Formula	Symmetry	System	Functional	Remark	E_vac − E_VBM [eV]	measured
NiGa2S4	-	In substituting for Ga in a sheet, 1 in 8	r²SCAN	not the ground state	5.00	-
Cd4ZnTe5	R3m	(11-20) surface, 6.8 Å film	optB88-vdW	-	5.39	-
CuPt-ordered GaInSb2	-	(11-20) facet, 11.2 Å slab	PBE0+D4	-	5.16	-
ZrSiO4	-	(001) film, about 8 Å thick, with S for the outermost O	LDA	-	6.10	-
zincblende zinc sulfide	-	(110) facet, 11.6 Å slab	LAK	-	6.46	ionisation energy = 7.5 eV ((110) face, photoemission)
SnGe3S4	-	sheet	HSE06	doubtful	5.50	-
Sn3ZnO4	Pmm2	sheet, 2 layers	LAK	doubtful	4.04	-
GeSb2Se2Te2	R3m, rhombohedral	sheet, 1-layer-thick film	rev-vdW-DF2	doubtful	5.24	-
tellurium trioxide	Pnma, orthorhombic	(100) facet, 5.3 Å slab	GGA-PBE	-	8.28	-
antimony telluride	R-3m, rhombohedral	sheet, 1-layer-thick film	vdW-DF-cx	-	5.00	-
Os2P2NCl	Pc, monoclinic	(010) facet, 5.6 Å slab	GGA-PBE	-	4.70	-
Sn2ZnO3	P21/m	sheet, 1 layer	PBE+D3(BJ)	-	5.21	-